Simulation summary

AlB3N4 (Pmm2), at 1.5 GPa | PBE+D3(BJ) (remark: without LO-TO splitting) | ω_max(Γ) 1538 cm-1
AgCu2Sn (F-43m, cubic) | PET-OMat-S (machine-learned potential) (remark: without LO-TO splitting) | ω_max(Γ) 154 cm-1
NiSi2 (Fm-3m), +2.4% biaxial strain in the (001) plane | GFN1-xTB (tight binding) (remark: without LO-TO splitting) | ω_max(Γ) 252 cm-1
B2NP (Cm) | MACE-MPA-0 (machine-learned potential) (remark: without LO-TO splitting) | ω_max(Γ) 784 cm-1
BaCaO6Sn2 (Amm2, orthorhombic), with the lattice vectors of BaCaTi2O6 | DFT (PBEsol) (remark: without LO-TO splitting) | ω_max(Γ) 961 cm-1
WSSe, sheet, +1.2% biaxial strain in its plane | PET-OMAD-S (machine-learned potential) (remark: without LO-TO splitting) | ω_max(Γ) 410 cm-1
rock-salt lanthanum monoarsenide, pressurized to 4 GPa | DFT (PBE) (remark: without LO-TO splitting) | ω_max(Γ) 137 cm-1
MgSb2O6 (P42/mnm) | DFT (PBE) (remark: without LO-TO splitting) | ω_max(Γ) 746 cm-1
tungsten(IV) sulfide (WS2), atomically thin sheet, ΔL/L_0 = +2% along the in-plane direction orthogonal to a shortest lattice vector, other dimensions clamped | Stillinger-Weber (force field) (remark: without LO-TO splitting) | ω_max(Γ) 486 cm-1
AgGaSSe (R3m, rhombohedral) | optB88-vdW (remark: without LO-TO splitting) | ω_max(Γ) 294 cm-1
cubic CaTiO3 (Pm-3m), at 8 GPa | PET-OMAD-S (machine-learned potential) (remark: without LO-TO splitting) | ω_max(Γ) 631 cm-1
MgO2Zn (Pmc21, orthorhombic), uniaxially strained by +2% along [100] | rigid-ion Morse (force field) (remark: without LO-TO splitting) | ω_max(Γ) 636 cm-1
Ta2O5 (Cmmm), +3% uniaxial strain along [100], other dimensions held | DFT (PBE) (remark: without LO-TO splitting) | ω_max(Γ) 785 cm-1
Zr4AlCd (P-6m2) | PET-OMAD-S (machine-learned potential) (remark: without LO-TO splitting) | ω_max(Γ) 282 cm-1
AuSbSe2 (P3m1, trigonal) | PET-OMAD-S (machine-learned potential) (remark: without LO-TO splitting) | ω_max(Γ) 200 cm-1
hexagonal-diamond germanium (P63/mmc, hexagonal) | optB88-vdW (remark: without LO-TO splitting) | ω_max(Γ) 273 cm-1; vs measured: highest zone-centre phonon = 299 cm⁻¹ (4-layer polytype, powder, Raman)
Pb3ZrTi2O9 (Cmmm) | MACE-MPA-0 (machine-learned potential) (remark: without LO-TO splitting) | ω_max(Γ) 797 cm-1
GeSi5 (P31m, trigonal), with the lattice vectors of SnSi5 | PET-OMat-S (machine-learned potential) (remark: without LO-TO splitting) | ω_max(Γ) 455 cm-1
Na4HgAs2 (R-3m) | DFT (PBEsol) (remark: without LO-TO splitting) | ω_max(Γ) 232 cm-1
Al2NbNi (I-4m2, tetragonal), +3% biaxial strain parallel to (001) | DFT (PBEsol) (remark: without LO-TO splitting) | ω_max(Γ) 370 cm-1
HgMg3S2Se2 (Cmm2, orthorhombic) | PET-OMat-S (machine-learned potential) (remark: without LO-TO splitting) | ω_max(Γ) 318 cm-1
BaCaO6Ti2 (P4/mmm, tetragonal) | PET-MAD-S 1.6+D3(BJ) (machine-learned potential) (remark: without LO-TO splitting) | ω_max(Γ) 780 cm-1
Co4GeSn (P-6m2, hexagonal) | MACE-MPA-0 (machine-learned potential) (remark: without LO-TO splitting) | ω_max(Γ) 290 cm-1
As2GaIn2Sb (P-3m1, trigonal), -0.8% biaxial strain parallel to (0001) | DFT (r2SCAN) (remark: without LO-TO splitting) | ω_max(Γ) 151 cm-1